Crystal & Symmetry & Case & Theory & Remark & Result & measured \\
\hline
TiSnS$_4$ & I$\bar{4}$m2 & - & DFT-PBE & - & length of lattice vector a 4.928 Å; cell length c 12.10 Å; density 3.332 g/cm^3; mean NN distance 2.447 Å; shortest S–neighbor distance in the first coordination shell 2.375 Å; largest S–ligand distance in the first coordination shell 2.548 Å & - \\
CdZnAsCl & R3m & at a pressure of 2 GPa & DFT-PBEsol & - & length of lattice vector a 4.087 Å; cell length c 19.93 Å; density 4.979 g/cm^3; mean NN distance 2.473 Å; shortest As–neighbor distance in the first coordination shell 2.362 Å; largest As–ligand distance in the first coordination shell 2.508 Å & - \\
GeSc$_2$Te$_4$ & Cccm & - & B3LYP & doubtful: it includes the strain energy of another functional's geometry & energy difference ΔE with respect to the I$\bar{4}$m2 ordered configuration 4.240 meV atom⁻¹ & - \\
MgCdSn2O6 & R3 & at 6 GPa & HSE06@PBE & - & theoretical E$_g$ 3.33 eV & - \\
CuInSe2 & P-4m2 & - & PBEsol+D3 & - & V/N 24.0 A^3/atom & CuInSe2 (I-42d): volume = 24.30 Å³/atom (293 K, diffraction) \\
Mo$_2$S$_2$SeTe & P3m1 & [11$\bar{2}$0] axis strained uniaxially by +1% & PBE+D3(BJ) & - & theoretical E$_g$ 0.24 eV & - \\
BaNbMnSb$_2$ & I$\bar{4}$m2 & - & SevenNet-0 (machine-learned potential) & - & ΔE$_f$ -0.34 eV atom⁻¹ & - \\
Mg$_4$SiGe$_3$ & Amm2 & - & PET-OMat-S (machine-learned potential) & - & ΔE$_f$ 0.00 eV atom⁻¹ & - \\